First-principles data

Calculations on In3PAs2 in P3m1, trigonal with PET-OMat-S (machine-learned potential) yield a V/N of 28.6 Å³/atom. With PBE, we obtain for CsAlOS in Pmm2, orthorhombic a V/N of 23.0 Å³/atom. With SevenNet-0 (machine-learned potential), we obtain for HfZrNbN3 in Imm2 (+1.5% biaxial strain in the (100) plane) a V/N of 11.9 Å³/atom. Calculations on Sc3Al2N5 (scandium aluminum nitride) in R-3m, rhombohedral (-1.2% (0001) biaxial strain) with PBEsol yield a V/N of 9.8 Å³/atom. Calculations on Ag2BiPO6 in R3, rhombohedral with MACE-MPA-0 (machine-learned potential) yield a V/N of 13.4 Å³/atom. Calculations on Hg4ZnSe5 (mercury zinc selenide) in R3m, rhombohedral (-1% [0001] uniaxial strain) with MACE-MPA-0 (machine-learned potential) yield a V/N of 29.4 Å³/atom. With PET-OMAD-S (machine-learned potential), we obtain for WMoO6 in Imma (at 4.5 GPa) a V/N of 13.5 Å³/atom. Calculations on PbSi2Ge3 in P3m1, trigonal (+1.5% (0001) biaxial strain) with PBE yield a V/N of 26.0 Å³/atom. With PBEsol, we obtain for spinel MgRh2O4 (+2% (111) biaxial strain) a V/N of 11.3 Å³/atom. Experimentally, unstrained MgRh2O4 (Fd-3m) has a volume of 11.08 Å³/atom (diffraction). Calculations on LiZnAuSn in F-43m (at 3 GPa) with r2SCAN yield a V/N of 16.8 Å³/atom. With PBEsol, we obtain for the Mn-Zn compound MnZn in Pm-3m, cubic (-1% (110) biaxial strain) a V/N of 12.5 Å³/atom. Experiment gives unstrained MnZn (Pm-3m) a volume of 14.47 Å³/atom (diffraction). Calculations on La in Im-3m, cubic (pressurized to 1 GPa) with r2SCAN yield a V/N of 37.2 Å³/atom. Measurements on La (Fm-3m) at ambient pressure find a volume of 37.03 Å³/atom (diffraction). With PBE+D3(BJ), we obtain for InB3N4 in Pmm2 a V/N of 11.2 Å³/atom. With MACE-MPA-0 (machine-learned potential), we obtain for RbTiOSe in Pmm2, orthorhombic a V/N of 26.5 Å³/atom. With r2SCAN, we obtain for Hf2Zr3N5 (hafnium zirconium nitride) in R-3m, rhombohedral (-0.5% [010] uniaxial strain) a V/N of 11.8 Å³/atom. With PBE, we obtain for Cs2PdC2 in P-3m1 (at 2 GPa) a V/N of 28.0 Å³/atom. When Cs2PdC2 (P-3m1) at ambient pressure is measured, the volume is 29.02 Å³/atom (diffraction). Calculations on Y3TaO7 (yttrium tantalum oxide) in Cmcm, orthorhombic with SevenNet-0 (machine-learned potential) yield a V/N of 13.5 Å³/atom. In the lab, Y3TaO7 (C2221) shows a volume of 13.17 Å³/atom (diffraction). With PBE, we obtain for the Ti-Al compound TiAl in P-6m2, hexagonal (-1.6% (11-20) biaxial strain) a V/N of 16.6 Å³/atom. Calculations on K3CO3F in R-3c, rhombohedral with PBE yield a V/N of 17.0 Å³/atom. In experiments on it, the volume is 16.27 Å³/atom (diffraction). With MACE-MPA-0+D3(BJ) (machine-learned potential), we obtain for CsLuS2O8 in C2/m, monoclinic (+0.5% (100) biaxial strain) a V/N of 18.2 Å³/atom. Calculations on Li2CaSiO4 in P3121 with rigid-ion Morse (force field) yield a V/N of 11.1 Å³/atom. Measurements on Li2CaSiO4 (I-42m) find a volume of 10.33 Å³/atom (diffraction). With PET-OMAD-S+D3(BJ) (machine-learned potential), we obtain for SiS2 in P21/c, monoclinic (+1% (100) biaxial strain) a V/N of 21.2 Å³/atom. Measurements on unstrained SiS2 (I-42d) find a volume of 21.34 Å³/atom (diffraction). Calculations on Sr3CdNb2O9 in P-3m1 with MACE-MPA-0+D3(BJ) (machine-learned potential) yield a V/N of 14.3 Å³/atom. With PET-OMAD-S (machine-learned potential), we obtain for YNbO4 (yttrium niobium oxide) in P-4m2, tetragonal (pressurized to 5 GPa) a V/N of 11.0 Å³/atom. In the lab, YNbO4 (C2/c) at ambient pressure shows a volume of 12.36 Å³/atom (diffraction). With PBEsol, we obtain for AuScSe2 (gold scandium selenide) in P3m1, trigonal a V/N of 24.6 Å³/atom. Calculations on 2H-SnS2 (+1% [1-100] uniaxial strain) with r2SCAN+D3(BJ) yield a V/N of 23.0 Å³/atom. With PBEsol, we obtain for the Ni-Au-Sn compound NiAuSn8 in C222, orthorhombic (+3% (001) biaxial strain) a V/N of 24.4 Å³/atom. With rigid-ion Morse (force field), we obtain for CoNiTi2O6 (cobalt nickel titanium oxide) in R3, rhombohedral (+1% [0001] uniaxial strain) a V/N of 10.6 Å³/atom. Calculations on Na2YAuCl6 (sodium yttrium gold chloride) in Fm-3m, cubic (pressurized to 2 GPa) with optB88-vdW yield a V/N of 28.0 Å³/atom. With PBEsol, we obtain for GaAl2Sb3 in Cc a V/N of 29.1 Å³/atom. With PBEsol, we obtain for Ti5Mo2C3N4 in Imm2, orthorhombic (+1.5% (100) biaxial strain) a V/N of 9.9 Å³/atom. With PBE+D3(BJ), we obtain for rock-salt SiC a V/N of 8.2 Å³/atom. Measurements on SiC (R3m) find a volume of 10.33 Å³/atom (diffraction).